Computed values

[GGA-PBE] Sr2HfTiO6 (space group P4mm): heat of formation = -3.21 eV atom⁻¹
[PBE+SOC] SrHg (space group Pm-3m): calculated bandgap = 0.00 eV
[GGA-PBE] SrAl2Si2 (space group P-3m1): volume per atom = 22.9 Å³/atom
[GGA-PBEsol] Ta2W3N5 (space group Cm): calculated bandgap = 0.00 eV
[MS2] NbMo (space group Pm-3m): elastic constant C44 = 66.79 GPa, Poisson's ratio (Voigt–Reuss–Hill average) = 0.330, polycrystalline longitudinal elastic wave velocity v_l = 5.995 km s⁻¹, S-wave velocity of the polycrystalline material = 3.017 km s⁻¹, Debye temperature Θ_D from the average sound velocity = 395.7 K; vs observed: Nb0.5Mo0.5 (alloy, bcc, Im-3m): Debye temperature 380 K (calorimetric)
[GGA-PBEsol] Ga2PAs (space group R3m), on the lattice of In2PAs: lowest optical phonon frequency at Γ (imaginary shown as negative) = 74.17 cm^-1
[HSE06 hybrid DFT] stannite Ag2ZnSnS4: calculated bandgap = 1.21 eV
[GGA-PBEsol] Tl2SiF6 (space group Fm-3m), -3% biaxial strain in the (111) plane, other dimensions held: E_strain = 5.986 meV atom⁻¹, mean in-plane stress (negative in compression) = -1.921 GPa
[DFT-LDA] GeTi2O6 (space group C222) (remark: doubtful: it includes the strain energy of another functional's geometry): heat of formation = -2.75 eV atom⁻¹
[PET-MAD-S 1.6+D3(BJ) (machine-learned potential)] vacancy-ordered double perovskite Cs2TeCl6 (space group Fm-3m), +1% biaxial strain in the (001) plane: volume per atom = 31.6 Å³/atom; vs observed: unstrained Cs2TeCl6 (Fm-3m): volume 31.69 Å³/atom (diffraction)
[optB88-vdW] Li5AgO2S (space group P4/mmm): lowest optical phonon frequency at Γ (imaginary shown as negative) = 102.8 cm^-1
[revTPSS] Sr2CuO3 (space group Immm), uniaxial strain ∥ [010]: -0.75%: calculated bandgap = 0.00 eV; vs observed: unstrained Sr2CuO3 (single-chain cuprate, Immm): band gap 1.5 eV
[GGA-PBE] alpha-Sn (space group Fd-3m), uniaxial strain ∥ [001]: +0.8%: volume per atom = 37.0 Å³/atom; vs observed: unstrained Sn (Fd-3m): volume 34.19 Å³/atom (diffraction)
[PBE+D3(BJ)] SnCl4 (space group P2/c): calculated bandgap = 2.33 eV
[GGA-PBE] Hf3N2O3 (space group Cmcm): calculated bandgap = 3.33 eV
[DFT-LDA] Mo3VS4Se4 (space group P3m1): density of states within about 0.4 eV of the Fermi energy = 0.208 states/eV per atom, spin polarisation in the vicinity of the Fermi level = -4.52 %, maximum local spin moment = 0.259 μB